Simulation summary

Within r2SCAN+rVV10, manganese(III) phosphate [#15] is found to have an E_f of -2.3 eV per atom. Within r2SCAN+U, iron(II) molybdate [#113] is found to have an E_f of -1.9 eV per atom. When FeMoO4 (phase not stated) is measured, the formation enthalpy is -1075 kJ/mol (298 K). ScHfRh6Be [#216] was studied in r2SCAN, where its E_f equals -0.7 eV per atom. RhSnS [#14] was studied in r2SCAN, where its E_f equals -0.6 eV per atom. Within r2SCAN, cesium permanganate [#62] is found to have an E_f of -1.6 eV per atom. Fe2VS4 [#2] was studied in r2SCAN, where its E_f equals -0.7 eV per atom. Within r2SCAN, rubidium periodate [#141] is found to have an E_f of -0.7 eV per atom. Cu2MnP2O7 [#15] was studied in r2SCAN+U, where its E_f equals -1.9 eV per atom. Cu3Si2O7 [#164] was studied in r2SCAN+D4, where its E_f equals -1.7 eV per atom. LiSbS2 [#15] was studied in r2SCAN, where its E_f equals -0.8 eV per atom. Within r2SCAN+rVV10, K2W3Mo3Te6 [P-6] (no spin) is found to have an E_f of -0.4 eV per atom. HoCuSi [#194] was studied in PBE, where its E_f equals -0.7 eV per atom. LiNiO2 [I41/amd] was studied in r2SCAN, where its E_f equals -1.5 eV per atom. In the lab, LiNiO2 (R-3m) shows a formation enthalpy of -593.2 kJ/mol (powder, 298 K, high-temperature oxide melt drop solution calorimetry). Within r2SCAN, NaAu3 [#156] is found to have an E_f of -0.2 eV per atom. Within HSE06, PbSn5O6 [#99] is found to have an E_f of -1.2 eV per atom. BaSb2O6 [P-31m] was studied in r2SCANh, where its E_f equals -2.1 eV per atom. La2Ni2In [#55] was studied in r2SCAN, where its E_f equals -0.4 eV per atom. LaCu4Mn3O12 [#148] was studied in PBE, where its E_f equals -1.4 eV per atom. Within PBE, Y3Sn [Pm-3m] is found to have an E_f of -0.4 eV per atom. Mn4FeAu [#123] was studied in r2SCAN, where its E_f equals -0.1 eV per atom. Within PBE, Rh2NbSn [#139] is found to have an E_f of -0.5 eV per atom. SrCa3N6 [#8] was studied in r2SCAN, where its E_f equals -0.7 eV per atom. Within r2SCAN, manganese(II,III) oxide [#63] is found to have an E_f of -2.0 eV per atom. When Mn3O4 (I41/amd) is measured, the formation enthalpy is -1387 kJ/mol (298 K). Gd3In [#221] was studied in r2SCAN, where its E_f equals -0.4 eV per atom.